compound	symmetry	system	theory	remark	result	observed
ReWS2Se2	#187	+1.5% (0001) biaxial strain	r2SCAN+D3(BJ)	-	volume 19.1 Å3/atom	-
Mg6S3SeTe2	Pmm2	-	MACE-MPA-0 (machine-learned potential)	-	compression modulus 47 GPa	-
Zn4GeSiO8	#82	ε_[100] = +3%, uniaxial	MACE-MPA-0+D3(BJ) (machine-learned potential)	-	elastic strain energy 2.130 meV/atom; σ (uniaxial, tension positive) 1.984 GPa	-
ringwoodite (Mg2SiO4)	-	ε_[110] = -0.8%, uniaxial	DFT (PBEsol)	-	minimum optical phonon frequency ω_min at the Γ point (imaginary modes negative) 200.6 cm-1; orientationally averaged electronic relative permittivity ε_r,∞ 3.056; n_avg (long-wavelength limit, mean over directions) 1.748	unstrained Mg2SiO4 (forsterite): refractive index = 1.67 (at 589 nm, single value for birefringent crystal)
NaSb	#14	-	DFT (PBE)	-	unit-cell parameter a 6.795 Å; lattice parameter b 6.408 Å; cell length c 12.55 Å; crystallographic density D_x 3.957 g/cm^3; avg. NN distance r_NN 3.075 Å; β (conventional cell) 117.2 deg	a = 6.8, b = 6.34, c = 12.48 Å (experimental cell quoted from Crystal Structures 1, on the paper's own axes), density = 4.03 g/cm³ (monoclinic, calculated density)
MoSSe	-	freestanding sheet	DFT (PBEsol)	-	avg. NN distance r_NN 2.435 Å; thickness d from the bottommost to the topmost atom 3.225 Å; unit-cell parameter a 3.203 Å; average distance from the Mo site to its 6 nearest neighbors 2.455 Å	-
Cu2NiSn	Amm2	+2% biaxial strain in the (001) plane	DFT (r2SCAN)	-	N(E) within ~0.2 eV of E_F 0.408 states/eV per atom	-
TiO2	#137	using the HfO2 cell parameters	DFT (r2SCAN)	-	effective mass of electrons 0.77 m0	unstrained TiO2 (anatase, I41/amd): electron mass = 1 m_e (approximate)
AlGaIn2O6	#146	-4.5% (0001) biaxial strain	WC	-	computed direct band gap 2.421 eV	-
NbTiP2	#187	under an applied pressure of 6 GPa	DFT (PBEsol)	-	volume 18.0 Å3/atom	-
NbHfC2	#47	-	DFT (PBE)	-	volume 11.9 Å3/atom	-
ScCr2Si2	P2/c	-	DFT (PBE)	-	max. atomic spin moment m_s 1.820 μB	-
Ag3Ni3Fe2	#99	-	EAM (force field)	doubtful: it relaxed to a cell whose proportions differ from the given one's by over 8%	minimum optical phonon frequency ω_min at the Γ point (imaginary modes negative) 96.13 cm-1	-
MgSnO2	Imma	-3.6% uniaxial strain along [010], other dimensions held	r2SCAN+D3(BJ)	doubtful	hole conductivity effective mass (directional harmonic mean) 0.429 m0	-
KGe3P3	#26	+2.4% (001) biaxial strain	DFT-LDA	-	longest Ge–neighbour distance in the first coordination sphere 2.518 Å; lattice strain perpendicular to the (001) planes -2.151 %	-
GeSe	#216	-	DFT (PBE)	doubtful: it includes the strain energy of another functional's geometry	relative energy (rocksalt phase = 0) 239.3 meV/atom	-
K2Bi2Cr2O7	C2/m	-	PBE+U	-	E_form -1.77 eV/atom	-
Al3In2P4As	#160	-	revTPSS	-	effective mass of electrons 0.34 m0	-
Sn2Ir	#225	under an applied pressure of 2 GPa	PW91	-	N(E) within ~0.2 eV of E_F 0.455 states/eV per atom; average band velocity magnitude at E_F 7.347 10⁵ m/s	-
Sn2HfSTe4Se	-	freestanding sheet	DFT (PBE)	-	E_form -0.43 eV/atom	-
Sc3AlO6	R-3	-	DFT (PBE)	doubtful	hole conductivity effective mass (directional harmonic mean) 2.705 m0	-
MgCrF4	Cmmm	-	DFT (PBE)	doubtful	N(E) within ~0.2 eV of E_F 0.394 states/eV per atom; max. atomic spin moment m_s 3.148 μB	-
AlRu2W	#225	-	optB88-vdW	-	volume 14.4 Å3/atom	-
SnZnCu2Se4	#38	-	DFT (PBE)	-	volume 24.0 Å3/atom	SnZnCu2Se4 (I-42m): volume = 22.93 Å³/atom (diffraction)